DFT results

- Ba6Sn2PbGe3 (space group C2): HSE06 mean atomic volume 36.9 Å^3/atom
- Ca2AgZn (space group P4/mmm): optB88-vdW mean atomic volume 24.8 Å^3/atom
- LaRu2SiAs (space group I4mm): r2SCAN+SOC mean atomic volume 18.2 Å^3/atom
- BeCdSe2 (space group P-4m2), -0.5% biaxial strain in the (001) plane: r2SCAN+D3(BJ) mean atomic volume 22.0 Å^3/atom
- ordered Cd0.5Hg0.25Zn0.25S (space group R3m): vdW-DF-C09 mean atomic volume 23.9 Å^3/atom
- ordered In0.5Al0.5Sb (space group R3m): r2SCAN mean atomic volume 32.3 Å^3/atom
- SnTiGe2Te2 (space group P4mm), -1.2% uniaxial strain along [001]: LDA mean atomic volume 21.5 Å^3/atom
- HfZr2Rh6Ga3 (space group Immm): HSE06 mean atomic volume 15.3 Å^3/atom
- GaCl2Br (space group C2/m), at 1.5 GPa: PBEsol+D3(BJ) mean atomic volume 25.5 Å^3/atom
- low cristobalite (silica): PET-OMAD-S (machine-learned potential) mean atomic volume 14.8 Å^3/atom; vs lab value: volume = 14.40 Å³/atom (338 K, diffraction)
- GeSi2 (space group Imma), at 6 GPa: GFN1-xTB (tight binding) mean atomic volume 21.3 Å^3/atom
- ordered FrBa0.5Sr0.5F3 (space group Fm-3m), -1% biaxial strain in the (111) plane: r2SCAN+D3(BJ) mean atomic volume 23.5 Å^3/atom
- Cd2Zn3S2Se3 (space group R3m), -1% biaxial strain in the (11-20) plane: HSE06 mean atomic volume 23.8 Å^3/atom
- KHS (space group P21/m): BEEF-vdW mean atomic volume 24.9 Å^3/atom
- Sr2BiI (space group R-3m): BLYP mean atomic volume 45.0 Å^3/atom
- gamma-silicon nitride (space group Fd-3m), +4.5% uniaxial strain along [111]: r2SCAN mean atomic volume 8.6 Å^3/atom; vs lab value: unstrained Si3N4 (P63/m): volume = 10.42 Å³/atom (diffraction)